Computed values

Cs2TlCuO2 [C2/c] / r2SCAN+U / B0: 23 GPa
CoReTh [Imma] / r2SCAN / modulus of rigidity: 39 GPa / E: 107 GPa
NdScTe2 [R-3m] / r2SCAN / theoretical density: 6.43 g cm⁻³ / decomposition energy ΔEd (compound minus competing phases): 47 meV/atom / density of states at the Fermi energy: 0.65 per eV per atom
GeK6O8S [P21] / HSE06 / E_f: -1.78 eV/atom
3R-MoSSe / r2SCAN with the gap of HSE06, with independent particles / film extinction coefficient at 365 nm: 2.29 / real part of the film's complex refractive index at 365 nm: 3.91
MgGe(BO3)2 [R-3] / r2SCAN / cell volume per atom: 8.7 A^3/atom
CdRe2O8 [P-3m1] / HSE06 with spin-orbit coupling where it matters, at 300 K / HSE06 density-of-states hole mass mdh: 13.61 m_0
C2Re2W [P63/mmc], (20-21) surface plane / r2SCAN / E_surf: 3.76 J/m²
CuYZn4 [P-6m2] / PBEsol / E_f: -0.33 eV/atom
O6PbW2 [Fm-3m] / r2SCAN / theoretical density: 9.40 g cm⁻³ / decomposition energy ΔEd (compound minus competing phases): 51 meV/atom / cohesive energy (E_coh): 6.02 eV/atom / density of states at the Fermi energy: 0.25 per eV per atom
ordered BeSe0.5S0.5 [P3m1], temperature: 300 / HSE06 / BTE-predicted c-direction phonon thermal conductivity κph at 300 K in HSE06: 55.75 W m⁻¹ K⁻¹
HfLaO6Ta [Pna21] / HSE06 / theoretical VBM–CBM gap: 5.73 eV
Cs3SbTe4 [Pnma], (1 2 0) surface plane / r2SCAN+rVV10 / E_surf: 0.27 J/m²
Cu2GaP3S3Si2Zn [P31] / r2SCAN+rVV10 / theoretical VBM–CBM gap: 1.02 eV
CRu2Tc2 [P63/mmc] / r2SCAN / R(58.4 nm) from TDDFT: 33.1 % / R(30.4 nm) from TDDFT: 0.61 % / absorption length at 58.4 nm (TDDFT): 4.2 nm / absorption length at 30.4 nm (TDDFT): 18.7 nm
C2CaCdN4 [R-3m] / HSE06 / theoretical Eg^dir: 4.34 eV / theoretical density: 3.46 g cm⁻³ / decomposition energy ΔEd (compound minus competing phases): 52 meV/atom
TaO(AsO4) [C2] / r2SCAN / hydrostatic piezoelectric charge coefficient: 15.9 pC/N / algebraically smallest principal piezoelectric strain constant under a polar-axis field: -6.9 pC/N / highest piezoelectric charge constant in shear: 27.7 pC/N / k²_max (thickness-shear mode): 18.0 %
cubic BaO3Zr [Pm-3m] / r2SCAN (remark: without LO-TO splitting) / highest-frequency Γ mode without LO–TO splitting: 495 cm⁻¹ [measured: highest zone-centre phonon 520 cm⁻¹ (cubic perovskite, ceramic, IR spectroscopy)]
FeO [I-4m2], temperature: 300 / Boltzmann equation in r2SCAN+U (remark: without scattering by spins) / average lattice thermal conductivity at 300 K from the Boltzmann transport equation with r2SCAN+U: 8.03 W m⁻¹ K⁻¹ / smallest principal value of the lattice thermal conductivity tensor at 300 K from the Boltzmann transport equation with r²SCAN+U: 7.66 W m⁻¹ K⁻¹ / κL,max/κL,min at 300 K from the r²SCAN+U phonon BTE: 1.07 [measured: FeO (wustite, Fm-3m): thermal conductivity 10 W/(m K) (296 K)]
YZr5N6 [C2/m] / r2SCAN / total magnetic moment per atom: 0.00 μB per atom
Ag2Ba3Dy2O5Te2 [I4/mmm] / r2SCAN+rVV10 / modulus of rigidity: 35 GPa / E: 91 GPa
N4Si3 [P2/m], temperature: 300 / r2SCAN / κph ∥ c (300 K, BTE, r2SCAN): 113.61 W m⁻¹ K⁻¹ [measured: N4Si3 (P63/m): thermal conductivity 180 W/(m K) (along c, 300 K)]
Na2PbSn4Zn [Cc] / r2SCAN / B0: 36 GPa
ZnNi2O4 [I41/a] / r2SCAN+U / E_f: -1.22 eV/atom
ordered Cd0.25Zn0.75MnS2 [P1] / r2SCAN / theoretical Eg^dir: 2.67 eV
LaMg11Zn [C2/m] / r2SCAN / B0: 42 GPa
Ga4S4Sn [Pa-3] / HSEsol / total magnetic moment per atom: 0.00 μB per atom
Ni3Si [P63/mmc] / r2SCAN / total magnetic moment per atom: 0.00 μB per atom
Cd9Ga4Te11 [Pmm2], (0 0 1) surface plane / r2SCAN+rVV10 / E_surf: 0.46 J/m²
Sr4Au2BiAs [P4/mmm] / r2SCAN+rVV10 / cell volume per atom: 28.9 A^3/atom
CsBa2Pd2Si15 [I-4] / r2SCAN / cell volume per atom: 21.3 A^3/atom
AgAlBr6Cs2 [Fm-3m] / HSE06 / cell volume per atom: 32.1 A^3/atom